First-principles data

formula, symmetry, case, theory, remark, result, expt.
CuAu-ordered CuInS2, P-4m2, +1.5% biaxial strain in the (110) plane, r2SCAN meta-GGA, without LO-TO splitting, highest Γ-point phonon frequency 302 cm-1, unstrained CuInS2 (I-42d): highest zone-centre phonon 328 cm⁻¹ (infrared spectroscopy)
KLiHgS2, I-4m2, -, DFT (PBEsol), -, direction-averaged hole mass mh (harmonic mean) 0.384 m0; Voigt–Reuss–Hill shear modulus 10.61 GPa; Young's modulus (Voigt–Reuss–Hill average) 28.24 GPa; elastic constant C11 66.21 GPa; elastic constant C12 9.78 GPa, -
Sn2RbCsO3, "R-3m, no. 166", -, r2SCAN-L, -, V/N 25.0 Å3/atom, -
TeSe2, "C2/m, no. 12", uniaxial strain ε = +2% along [001], r2SCAN+D4, -, strain-induced change in total energy 1.342 meV/atom; uniaxial normal stress (compression negative) 0.760 GPa, -
Sr3CuAg2As3, R32, at 6 GPa, HSE06 hybrid DFT, -, V/N 22.4 Å3/atom, -
Mo2GaC MAX phase, P63/mmc, -, r2SCAN meta-GGA, -, density of electronic states g(E) within roughly 0.2 eV on either side of the Fermi level 0.535 states/eV per atom, -
rock-salt InSe, "Fm-3m, no. 225", +0.75% isotropic strain within the (001) plane, HSE06 hybrid DFT, -, V/N 25.3 Å3/atom, -
Tl4H3F, "I4/mmm, no. 139", -, r2SCAN+SOC, -, V/N 19.6 Å3/atom, -
OsMnSi4, "P4/mmm, no. 123", -, MACE-MPA-0 (machine-learned potential), -, "elastic constant C44 103.3 GPa; VRH Poisson's ratio 0.264; isotropic aggregate VP 7.007 km/s; speed of sound (shear waves, polycrystal) 3.967 km/s; elastic Debye temperature θD 546.2 K", -
Ti6HfAl, P-6m2, +1% biaxial strain in the (0001) plane, PET-OMat-S (machine-learned potential), without LO-TO splitting, highest Γ-point phonon frequency 256 cm-1, -
MoHfGe, "Pnma, no. 62", +4.5% isotropic strain within the (100) plane, HISS, -, V/N 17.8 Å3/atom, -
NiMn2Cr, "P4/mmm, no. 123", -, r2SCAN meta-GGA, doubtful, formation energy from the elements -0.17 eV per atom, -
Ga, Cmcm, at 12 GPa, DFT (PBEsol), -, a-axis lattice constant 2.611 angstrom; lattice constant c 2.898 angstrom; density ρ 7.342 g/cc; mean nearest-neighbour distance 2.611 angstrom; shortest Ga–neighbor distance in the first coordination shell 2.611 angstrom; first-shell Ga bond distance (max.) 2.779 angstrom, "Ga (Cmcm): a = 2.9, b = 8.13, c = 3.17 Å (257 K, diffraction, on the paper's own axes); Ga (face-centred orthorhombic, Cmce) at ambient pressure: density 5.91 g/cm³ (293 K)"
Sc2HfCu, P4/mmm, -1% uniaxial strain along [001], BEEF-vdW, -, V/N 20.2 Å3/atom, -
Sc2HgSe2Te2, "C2, no. 5", fixed HgGa2Se2Te2 cell, r2SCAN+rVV10, -, calculated Eg 1.24 eV, -
Ca4TaNbP6, C2, -, r2SCAN meta-GGA, -, density ρ 3.317 g/cc; mean nearest-neighbour distance 2.544 angstrom; a-axis lattice constant 12.15 angstrom; b-axis length 8.093 angstrom; lattice constant c 6.995 angstrom; lattice angle β of the conventional cell 115.5 °, -